Computed values

WC-type tantalum monocarbide [P-6m2] by DFT-PBEsol => average volume per atom 11.3 Å³ per atom; vs experiment: TaC (Fm-3m): volume 11.04 Å³/atom (diffraction)
fcc elemental silver by vdW-DF-cx => average volume per atom 16.9 Å³ per atom; vs experiment: volume 17.05 Å³/atom (293 K, diffraction)
MgZnTe2 [P-4m2] by DFT-PBEsol => average volume per atom 30.5 Å³ per atom
OsC2 [Pmmn] by DFT-r2SCAN => average volume per atom 11.2 Å³ per atom
TiWPtCu [P4mm] by DFT-r2SCAN => average volume per atom 14.8 Å³ per atom
WNi [Pm-3m] by revPBE => average volume per atom 13.7 Å³ per atom
cubic CsGeBr3 [Pm-3m] by DFT-PBEsol (remark: doubtful) => average volume per atom 32.6 Å³ per atom
rock-salt CsF [Fm-3m], -2% biaxial strain in the (001) plane by PET-OMAD-S (machine-learned potential) => average volume per atom 25.6 Å³ per atom; vs experiment: unstrained CsF (Fm-3m): volume 27.11 Å³/atom (diffraction)
fluorite-type LaH2 [Fm-3m] by DFT (LDA) => average volume per atom 14.3 Å³ per atom; vs experiment: volume 15.17 Å³/atom (diffraction)
CaCd2P2 [P-3m1], -1.2% isotropic strain within the (0001) plane by PBE+D4 => average volume per atom 21.8 Å³ per atom; vs experiment: unstrained CaCd2P2 (P-3m1): volume 22.28 Å³/atom (diffraction)
boron nitride [P-6m2], -3% isotropic strain within the (0001) plane by DFT (LDA) => average volume per atom 8.1 Å³ per atom; vs experiment: unstrained BN (F-43m): volume 5.91 Å³/atom (diffraction)
rock-salt lutetium monosulfide [Fm-3m] by DFT-r2SCAN => average volume per atom 19.2 Å³ per atom; vs experiment: volume 18.85 Å³/atom (diffraction)
Hf2VB6 [R-3m] by DFT-PBEsol => average volume per atom 9.1 Å³ per atom
cristobalite-type BPO4 [I-4], +3% biaxial strain in the (100) plane by DFT-r2SCAN => average volume per atom 11.2 Å³ per atom; vs experiment: unstrained BPO4 (I-4): volume 10.38 Å³/atom (diffraction)
Sr2AsBr [R-3m] by WC => average volume per atom 32.1 Å³ per atom
WC-type niobium mononitride [P-6m2] by DFT-r2SCAN => average volume per atom 10.9 Å³ per atom; vs experiment: volume 10.44 Å³/atom (diffraction)